First-principles data

Formula  Symmetry  Method  Result  experiment
Pd2Pt2Au3  C2/m  r²SCAN  average QTAIM atomic volume of Pd 14.5 Å³; average QTAIM atomic volume of Pt 16.7 Å³; average QTAIM atomic volume of Au 16.7 Å³  -
Ti3Ni12Ga  P-6m2  r²SCAN  Ga-site V_zz 0.28 ×10²¹ V/m²; gallium electric field gradient (EFG) asymmetry parameter 0.00; Ga NQCC (absolute value) 1.17 MHz; position of the highest-frequency peak in the gallium NQR spectrum 0.585 MHz  -
CsRb3Br4  Cmmm  r²SCAN+rVV10  elastic stiffness C11 24.5 GPa; elastic stiffness C12 3.4 GPa; elastic stiffness C13 17.9 GPa; elastic stiffness C22 38.8 GPa; elastic stiffness C23 3.4 GPa; elastic stiffness C33 24.0 GPa  -
CaRhF5  C2/c  r²SCAN shifted to the HSE06 gap  long-wavelength limit of the optical refractive index n_∞ 1.60; electronic dielectric constant 2.55; index of refraction at 589 nm 1.63; birefringence Δn at long wavelengths 0.079; birefringence (λ = 589 nm) 0.115; constringence 26  -
SrCuBi2  P4/nmm  r²SCAN+rVV10  ε″ (interband, 0.5 eV) 74; ε″ (interband, 0.75 eV) 32; ε″ (interband, 1 eV) 14; ε″ (interband, 1.25 eV) 4.8; ε″ (interband, 1.5 eV) 2.9; ε″ (interband, 2 eV) 3.0  -
Cs2MnPo2  Ibam  r²SCAN+rVV10  computed band gap E_g 1.98 eV  -
NpBr3Cl  Pmma  r²SCAN+rVV10  total magnetic moment per atom 0.00 μ_B/atom  -
Sc2CuAl  Amm2  r²SCAN  NN Cu–Al separation 2.57 Å; NN Sc–Cu separation 2.86 Å; NN Sc–Al separation 2.88 Å  -
Cs2PbBr3F  Immm  r²SCAN+rVV10  electron density-of-states effective mass 1.4 m0; conduction-band effective DOS at 300 K 4.4e+19 cm^-3; energy difference between the first and second conduction bands 0.32 eV; hole effective mass 0.40 m0; m_dh* 1.1 m0; effective density of states in the valence band at 300 K 3.1e+19 cm^-3  -
Ba4PCl5  Immm  r²SCAN+rVV10  computed smallest direct band-gap energy E_g,dir 1.88 eV  -
C10H11NOS  P-1  r²SCAN+rVV10  cell volume per atom 8.8 Å3/atom  volume 9.58 Å³/atom (298 K, diffraction)
Pt2TiS6  C2/m  r²SCAN+rVV10  formation energy per atom -0.75 eV per atom  -
Sc3Au2Al  P4/mmm  r²SCAN  C_abs/V of a small sphere in water (400–700 nm) 21 μm²/μm³; C_abs/V of a small sphere in water (700–1350 nm) 6.8 μm²/μm³  -
AgPuBr5  C2/c  r²SCAN+rVV10  cell volume per atom 32.7 Å3/atom  -
CeCoSb2  P4/nmm  r²SCAN  elastic stiffness C11 120 GPa; elastic stiffness C12 34.7 GPa; elastic stiffness C13 17.1 GPa; elastic stiffness C33 81.2 GPa; elastic stiffness C44 41.6 GPa; elastic stiffness C66 57.0 GPa  -
Ca3Mn2O7  Cmc21  r²SCAN+U  shear modulus of elasticity 86.8 GPa; Young's modulus 222 GPa; negative ratio of transverse to axial strain 0.28; density 4.28 g cm⁻³; modulus of hydrostatic compression 164 GPa; universal anisotropy index A^U 0.27  -
Ni2Cu3Zn2  P-1  r²SCAN  average QTAIM atomic volume of Ni 11.8 Å³; average QTAIM atomic volume of Cu 11.6 Å³; average QTAIM atomic volume of Zn 11.3 Å³  -
La3Ir2Ge4  C2/m  r²SCAN  ε″ (interband, 3 eV) 14; ε″ (interband, 5 eV) 10  -
Y3Ir3Ga  Cmcm  r²SCAN  D(E_F) with spin-orbit interaction 0.51 per eV per atom  -
ZnGaAl  C2/m  r²SCAN  width of the energy range where the principal components of Re ε differ in sign 0.00 eV; mean imaginary part of the interband dielectric function from 800 to 2500 nm 62  -
TlPb2PuBr8  P2/m  HSE06  computed band gap E_g 2.80 eV  -
Ba7ZnBi2O2  I4/mmm  r²SCAN+rVV10  average QTAIM atomic volume of Ba 30.2 Å³; average QTAIM atomic volume of Zn 48.4 Å³; average QTAIM atomic volume of Bi 61.6 Å³; average QTAIM atomic volume of O 16.6 Å³  -
Mo8Mn  I4/mmm  r²SCAN  total magnetic moment per atom 0.00 μ_B/atom  -
HgFePuO6  P-31c  r²SCAN+U  total magnetic moment per atom 0.67 μ_B/atom  -